Simulation summary

compound  symmetry  method  result  experimental value
cubic CrRhAl2  Fm-3m, cubic  r2SCAN  saturation magnetization 0.69 T; electron spin polarisation at ε_F 65 %  -
monoclinic SrEu(CN2)Br2  Cm, monoclinic  r2SCAN  saturation magnetization 0.51 T  -
monoclinic Cs3AcU2Te6  C2/m, monoclinic  r²SCAN+rVV10  saturation magnetization 0.14 T  -
cubic FePt6Cu  Fm-3m, cubic  r2SCAN  saturation magnetization 0.45 T; electron spin polarisation at ε_F 14 %  FePt6Cu (alloy, Pm-3m): saturation moment per atom 0.5125 μB (5 K, SQUID magnetization at 5 T)
monoclinic Ba2PuPoO6  C2/m, monoclinic  r2SCAN  saturation magnetization 0.28 T  -
orthorhombic Fe3Ni3Pt2  Pmmm, orthorhombic  r2SCAN  saturation magnetization 1.47 T; electron spin polarisation at ε_F -42 %  -
Mg2ScNpN4  P2/m  r2SCAN  saturation magnetization 0.24 T  -
tetragonal Co4Ni15Ir  P4/mmm, tetragonal  r2SCAN  saturation magnetization 1.06 T; electron spin polarisation at ε_F -75 %  -
triclinic CaFeF6  P-1, triclinic  r²SCAN+U  saturation magnetization 0.42 T  -
tetragonal Pd12PtAg3  P4/mmm, tetragonal  r2SCAN  saturation magnetization 0.18 T; electron spin polarisation at ε_F -37 %  -
monoclinic Ba2ScNpO6  C2/m, monoclinic  r2SCAN  saturation magnetization 0.15 T  -
rhombohedral Na3GdBr3Cl3  R3, rhombohedral  r²SCAN+rVV10  saturation magnetization 0.29 T  -
monoclinic C17H11CoN3O4  Pc, monoclinic  r²SCAN+rVV10  saturation magnetization 0.098 T  -
tetragonal Ni15ZnSi4  P4/mmm, tetragonal  r2SCAN  saturation magnetization 0.14 T; electron spin polarisation at ε_F -65 %  -
monoclinic RbK2NpBr6  P21/c, monoclinic  r²SCAN+U  saturation magnetization 0.12 T  -
trigonal SrCeInCl6  P-31c, trigonal  r²SCAN+U  saturation magnetization 0.037 T  -
MgV6O15  P1  r²SCAN+U  saturation magnetization 0.040 T; electron spin polarisation at ε_F 2 %  -
orthorhombic Mn5Ge2  Ibam, orthorhombic  r2SCAN  saturation magnetization 0.28 T; electron spin polarisation at ε_F -14 %  Mn5Ge2 (κ, low-temperature phase): saturation moment per atom 0.14 μB (100 K, N-type ferrimagnet, compensation point 395 K)
monoclinic Ba4GeSb  C2/c, monoclinic  r2SCAN  saturation magnetization 0.039 T; electron spin polarisation at ε_F -34 %  -
monoclinic Zr5Mn  C2/m, monoclinic  r2SCAN  saturation magnetization 0.14 T; electron spin polarisation at ε_F -14 %  -
triclinic Ni7Pt5  P1, triclinic  r2SCAN  saturation magnetization 0.58 T; electron spin polarisation at ε_F -58 %  -
tetragonal Pd12Pt3Cu  P4/mmm, tetragonal  r2SCAN  saturation magnetization 0.27 T; electron spin polarisation at ε_F -41 %  -
trigonal Np2AsON  P3m1, trigonal  r2SCAN  saturation magnetization 0.80 T; electron spin polarisation at ε_F 100 %  -
LuTiF6  Immm  r²SCAN+U  saturation magnetization 0.084 T  -
hexagonal Ca6RhBi2  P-62m, hexagonal  r²SCAN+rVV10  saturation magnetization 0.076 T; electron spin polarisation at ε_F -62 %  -
cubic Co7Ru  Fm-3m, cubic  r2SCAN  saturation magnetization 1.85 T; electron spin polarisation at ε_F -45 %  -
tetragonal Ni15PdSb4  P4/mmm, tetragonal  r2SCAN  saturation magnetization 0.086 T; electron spin polarisation at ε_F -32 %  -
trigonal BaHgUBr6  P-31c, trigonal  r²SCAN+rVV10  saturation magnetization 0.062 T  -
rhombohedral Sc4CoRhCu2  R-3m, rhombohedral  r2SCAN  saturation magnetization 0.037 T; electron spin polarisation at ε_F -8 %  -
monoclinic Y6C3Te2  C2/m, monoclinic  r2SCAN  saturation magnetization 0.056 T; electron spin polarisation at ε_F -14 %  -
rhombohedral Rb4Ce3PuS8  R-3m, rhombohedral  r²SCAN+rVV10  saturation magnetization 0.20 T  -
rhombohedral Sc2Cr2Co15  R-3m, rhombohedral  r2SCAN  saturation magnetization 1.20 T; electron spin polarisation at ε_F -45 %  -